Simulation summary

Q: What does DFT (PBEsol) give for RbLiMgSe2 (I-4m2, tetragonal)?
A: The bulk elastic modulus is 24 GPa.

Q: What does SCAN give for KAgCl3 (R-3c, rhombohedral)?
A: The mean density of states in a window of roughly ±0.2 eV centred on EF is 0.266 states/eV per atom.

Task: estimate the DFT (r2SCAN) result for CoPb2 (C2/m, monoclinic) (remark: doubtful).
Answer: average volume per atom 23 A^3/atom

Task: estimate the DFT (r2SCAN) result for Tl2LiMnH6 (P-3m1, trigonal).
Answer: maximum atom-resolved spin moment 1.712 μ_B and mL (most magnetic element) -0.018 μ_B

Q: What does mTASK give for α-oxygen (C2/m, monoclinic) (under an applied pressure of 3 GPa)?
A: The magnetization M is 1.0 Bohr magnetons per atom.

Q: What does DFT (PBEsol) give for MnTeS2 (R-3m, rhombohedral)?
A: The average volume per atom is 19 A^3/atom.

Q: What does MS0 give for MgPd5AlGa (I4mm, tetragonal)?
A: The mean density of states in a window of roughly ±0.2 eV centred on EF is 0.334 states/eV per atom.

Task: estimate the DFT (r2SCAN) result for Cd2SnSe3S (Cm, monoclinic) (uniaxially strained by +3.6% along [001]).
Answer: average volume per atom 30 A^3/atom

Task: estimate the PET-MAD-S 1.6 (machine-learned potential) result for Ti7Sb (I4/mmm, tetragonal).
Answer: average volume per atom 18 A^3/atom

Task: estimate the DFT (r2SCAN) result for Ta2Nb2MoP5 (P-6m2, hexagonal) (uniaxially strained by -0.75% along [11-20]).
Answer: mean transverse strain ε_trans 0.185 %

Task: estimate the DFT (r2SCAN) result for Ag8Ni (I4/mmm, tetragonal).
Answer: mean density of states in a window of roughly ±0.2 eV centred on EF 0.308 states/eV per atom

Q: What does DFT (PBEsol) give for RuCuP (F-43m, cubic) (constrained to the RuPtP lattice)?
A: The mean density of states in a window of roughly ±0.2 eV centred on EF is 0.543 states/eV per atom, the mean Fermi speed is 5.762 10⁵ m/s, the GH is 53.39 GPa, the Hill-averaged Young's modulus is 142.9 GPa, the C11 is 212.8 GPa and the C12 is 114.2 GPa.

Q: What does DFT (LDA) give for C3H12InN (R3m) (at 3 GPa)?
A: The calculated direct gap Eg,dir is 4.851 eV.

Q: What does hybrid DFT (HSE06) give for NaSnSb (P6_3mc, hexagonal)?
A: The calculated energy gap is 0.2 eV.

Task: estimate the GAM result for FeVP2O8F2 (P-1, triclinic).
Answer: average volume per atom 12 A^3/atom

Q: What does PET-OMat-S (machine-learned potential) give for α-gallium oxide (R-3c, rhombohedral) (+6.75% shear, axes [11-20] and [1-100])?
A: The strain energy per atom is 13.82 meV/atom and the τ is 6.513 GPa.

Q: What does hybrid DFT (HSE06) give for Y5CoPd4 (P4/mmm, tetragonal)?
A: The calculated energy gap is 0.0 eV.

Task: estimate the SevenNet-l3i5 (machine-learned potential) result for CoNi3Si8 (Cmmm, orthorhombic) (+1.5% biaxial strain parallel to (010)).
Answer: average volume per atom 13 A^3/atom

Q: What does PET-OMat-S (machine-learned potential) give for PbSn2Se3 (Immm, orthorhombic) (+1.5% biaxial strain parallel to (001))?
A: The strain energy per atom is 3.110 meV/atom and the average in-plane normal stress (+ tensile, − compressive) is 1.151 GPa.

Task: estimate the r2SCAN+rVV10 result for SnSb2Te4 (R-3m, rhombohedral) (uniaxially strained by +1.5% along [1-100]).
Answer: c-axis length 41.80 Å, crystallographic density Dx 6.304 g cm⁻³, average nearest-neighbor distance 3.064 Å, minimum distance from Sb to its nearest neighbors 3.008 Å, first-shell Sb bond distance (max.) 3.195 Å and mean transverse strain ε_trans -0.490 %
Experiment gives unstrained SnSb2Te4 (trigonal, R-3m) a = 4.298, c = 41.57 Å and a density of 6.493 g/cm³ (calculated from lattice parameters).

Task: estimate the hybrid DFT (HSE06) result for Ni3CuIn2 (P3m1, trigonal) (constrained to the Au3CuIn2 lattice).
Answer: calculated energy gap 0.0 eV

Task: estimate the DFT (r2SCAN) result for MgGa (C2/m, monoclinic).
Answer: average volume per atom 19 A^3/atom
In experiments on MgGa (I41/a), the volume is 19.16 Å³/atom (diffraction).

Task: estimate the PET-MAD-S 1.6 (machine-learned potential) result for distorted-rutile niobium dioxide (I4_1/a, tetragonal).
Answer: average volume per atom 12 A^3/atom
Measurements on NbO2 (I41/a) find a volume of 11.72 Å³/atom (diffraction).

Task: estimate the HSE06+D3(BJ) result for C4H6Cl10Si4 (P-1).
Answer: electron band mass 0.78 m_0

Task: estimate the PET-OMat-S (machine-learned potential) result for Ba6NiAg (P-31c) (remark: without LO-TO splitting).
Answer: highest phonon wavenumber at q = 0 (without LO–TO splitting) 107 cm-1

Q: What does HISS give for Y3CuSe6 (P-1) (+3% uniaxial strain along [001]) (remark: doubtful)?
A: The calculated direct gap Eg,dir is 0.641 eV.

Task: estimate the DFT (r2SCAN) result for LuNiPb (P6_3mc, hexagonal) (under an applied pressure of 2 GPa).
Answer: average volume per atom 20 A^3/atom

Task: estimate the DFT (LDA) result for FeRh3Al2 (P4/mmm, tetragonal) (-0.8% biaxial strain parallel to (001)).
Answer: strain energy per atom 1.345 meV/atom and average in-plane normal stress (+ tensile, − compressive) -2.245 GPa

Task: estimate the optB88-vdW result for La2WO6 (Pmn2_1, orthorhombic) ((001) biaxial strain, ε∥ = -2.25%, ε⊥ = 0).
Answer: hole effective mass (harmonic mean over directions) 2.573 m_0, strain energy per atom 14.08 meV/atom and average in-plane normal stress (+ tensile, − compressive) -6.763 GPa

Q: What does PET-OMat-S (machine-learned potential) give for CrCo2Te4 (C2/m, monoclinic)?
A: The minimum optical phonon frequency ω_min at the Γ point (imaginary modes negative) is 80.80 cm-1.

Task: estimate the HSE03 result for ScCuS2 (R-3m, rhombohedral).
Answer: calculated energy gap 2.2 eV
In experiments on ScCuS2 (P3m1), the band gap is 2.05 eV (powder, diffuse reflection spectroscopy).

Task: estimate the DFT (PBEsol) result for AuAgF6 (P-3, trigonal) (remark: doubtful: two programs disagree under PBEsol).
Answer: energy per atom referenced to the R-3 atomic arrangement 41.94 meV/atom